{"formula": "AlTi2B6", "sg": "P6/mmm", "xc": "DFT (PBE)", "shear modulus [GPa]": 211, "Young's modulus [GPa]": 486}
{"formula": "InNaK2As2", "sg": "Ibam", "measured": "volume 29.26 Å³/atom (diffraction)", "xc": "hybrid DFT (HSE06)", "volume [Å³ per atom]": 30}
{"formula": "PdLiP", "sg": "P-3m1", "xc": "DFT (r2SCAN)", "density [g/cm³]": 5.77, "cohesive energy [eV/atom]": 3.59, "states at Fermi level [per eV per atom]": 0.367}
{"formula": "ordered Cs1.25Rb0.75Pt", "sg": "Pm", "case": "start: r²SCAN", "xc": "GW (G0W0 from r²SCAN)", "calculated band gap [eV]": 2.8}